[MACE-MPA-0 (machine-learned potential)] Y2ScIn2N5 in Immm: cell volume per atom = 13 Å³/atom
[PBE] TaNbMo2Ir4Si4 in Pm (remark: doubtful): cell volume per atom = 15 Å³/atom
[SevenNet-0 (machine-learned potential)] Co2Ni in P-3m1: cell volume per atom = 11 Å³/atom
[MACE-MPA-0+D3(BJ) (machine-learned potential)] InSe in R3m: cell volume per atom = 30 Å³/atom
[r2SCAN] CuAu-ordered InGaP2 in P-4m2: cell volume per atom = 23 Å³/atom
[PBEsol] Fe3PtPdNi in Amm2: cell volume per atom = 12 Å³/atom
[PBEsol] LiCdPtSn in F-43m: cell volume per atom = 17 Å³/atom
[PBE] InAlAsSb in P222_1: cell volume per atom = 30 Å³/atom
[LDA] Bi2Te2S in R3m: cell volume per atom = 30 Å³/atom [lab value: Bi2Te2S (R-3m): volume 32.29 Å³/atom (diffraction)]
[PBE] K4Na4SiGe3As8 in C2: cell volume per atom = 29 Å³/atom
[PBEsol] InAl2GaO6 in Cm: cell volume per atom = 11 Å³/atom
[PBEsol] MgCdZn2Te4 in Cm: cell volume per atom = 31 Å³/atom
[SevenNet-0 (machine-learned potential)] MnBi in P6_3/mmc: cell volume per atom = 23 Å³/atom [lab value: volume 24.50 Å³/atom (diffraction)]
[SevenNet-0+D3(BJ) (machine-learned potential)] TaNbO5 in P1: cell volume per atom = 13 Å³/atom
[SevenNet-l3i5 (machine-learned potential)] Ba3SrMn4O12 in P-3m1 (remark: not the ground state): cell volume per atom = 13 Å³/atom
[PBEsol] wurtzite AlSb in P63mc: cell volume per atom = 29 Å³/atom [lab value: AlSb (F-43m): volume 28.86 Å³/atom (diffraction)]